First-principles data

Task: estimate the EAM (force field) result for Co4FePt3 (I4/mmm, #139).
Answer: frequency of the lowest Γ-point optical mode (negative values denote imaginary frequencies) 56.29 cm^-1

Q: What does LDA give for ScBiFe2O6 (R3) (-4.5% biaxial strain in the (0001) plane)?
A: The lattice constant a is 4.997 Å.

Task: estimate the r2SCAN result for H6NbScZr2 (Amm2, #38) (P = 1.5 GPa).
Answer: DOS near EF (about ±0.2 eV) 0.504 states/eV per atom

Task: estimate the PBE result for rock-salt zirconium monoarsenide (under biaxial strain of +0.5% in the (001) plane).
Answer: DOS near EF (about ±0.2 eV) 0.523 states/eV per atom, average Fermi velocity 7.081 10⁵ m/s and ⟨σ∥⟩ (tension positive) 1.475 GPa

Q: What does rev-vdW-DF2 give for MnNiP2S6 (C2, #5)?
A: The calculated VBM–CBM gap is 0.24 eV.

Q: What does TPSS give for bismuth niobate (Cmmm, #65)?
A: The electron effective mass m* is 0.56 m_0.

Task: estimate the PBEsol result for cobalt ferrite (Fd-3m, #227).
Answer: cell volume per atom 9.3 A^3/atom

Q: What does PBEsol give for FeSi-type RuSi (P213)?
A: The formation energy from the elements is -0.70 eV per atom.
Experiment gives RuSi (phase not stated) a formation enthalpy of -67 kJ/mol (298 K).

Task: estimate the PET-MAD-S 1.6 (machine-learned potential) result for Sn3Si4Ge7 (R3m) (+1.6% biaxial strain in the (0001) plane).
Answer: strain energy 5.187 meV per atom and ⟨σ∥⟩ (tension positive) 2.094 GPa

Q: What does r2SCANh give for C2SiTi (P3m1, #156) (P = 12 GPa)?
A: The calculated VBM–CBM gap is 1.97 eV.

Task: estimate the HSE06@PBE result for hexagonal gallium nitride (under biaxial strain of -0.75% in the (0001) plane).
Answer: calculated VBM–CBM gap 3.26 eV
Experimentally, unstrained GaN (P63mc) has a band gap of 3.39 eV (300 K).

Q: What does r2SCAN give for K2O7Zn6 (P42/mnm, #136) (under biaxial strain of +1.5% in the (100) plane)?
A: The calculated direct band gap is 1.337 eV.

Task: estimate the PBE result for Fe2HfSi2 (Pbcm) (-4.5% biaxial strain in the (100) plane).
Answer: lattice constant a 7.674 Å, length of lattice vector b 6.715 Å, cell length c 4.791 Å, ρ_calc 9.319 g/cc, average nearest-neighbor distance ⟨dNN⟩ 2.353 Å and shortest Hf nearest-neighbour distance 2.635 Å
In experiments on Fe2HfSi2 (orthorhombic Fe2HfSi2 type, Pbcm), a = 7.445, b = 7.054, c = 5.057 Å (powder X-ray diffraction, on the paper's own axes).

Task: estimate the PBEsol result for N8Si5Ti (I-4, #82).
Answer: formation energy from the elements -1.17 eV per atom

Q: What does PBE+D3(BJ) give for BiSe3 (P4/mmm) (remark: doubtful)?
A: The DOS near EF (about ±0.2 eV) is 0.637 states/eV per atom and the average Fermi velocity is 8.938 10⁵ m/s.

Task: estimate the GFN1-xTB (tight binding) result for Ge6Si5Sn (Pmm2, #25) (uniaxial strain ε = -0.75% along [010]).
Answer: strain energy 0.399 meV per atom and longitudinal stress in uniaxial tension (+) or compression (−) -0.739 GPa

Q: What does EAM (force field) give for Mo2W (C2/m, #12) (under biaxial strain of -1% in the (001) plane)?
A: The cell volume per atom is 15.6 A^3/atom.

Task: estimate the PET-MAD-S 1.6 (machine-learned potential) result for SnSi3 (Fmm2) (+1% uniaxial strain along [001]) (remark: without LO-TO splitting).
Answer: ω_max(Γ) 461 cm^-1

Task: estimate the HSE06@PBE result for GeO6Si2 (C2, #5) (under biaxial strain of +1.5% in the (100) plane).
Answer: calculated direct band gap 6.456 eV

Q: What does r2SCAN+D3(BJ) give for CdHgZn2S4 (P3m1) (at 4 GPa)?
A: The hole effective mass (harmonic mean over directions) is 0.417 m_0.

Q: What does MACE-MPA-0 (machine-learned potential) give for Li2TaSbN4 (C2/m)?
A: The formation energy from the elements is -0.47 eV per atom.

Task: estimate the rev-vdW-DF2 result for O6Ti3V (R3, #146).
Answer: maximum local spin moment 1.640 μB

Task: estimate the PBE result for orthorhombic tridymite (silica) (C2221, #20) (remark: without LO-TO splitting).
Answer: ω_max(Γ) 1221 cm^-1
Measurements on SiO2 (P42/mnm) find a highest zone-centre phonon of 966.2 cm⁻¹ (Raman).

Q: What does PET-OMAD-S (machine-learned potential) give for CaSb2Zn2 (P-3m1, #164)?
A: The cell volume per atom is 24.7 A^3/atom.
When CaSb2Zn2 (P-3m1) is measured, the volume is 25.50 Å³/atom (diffraction).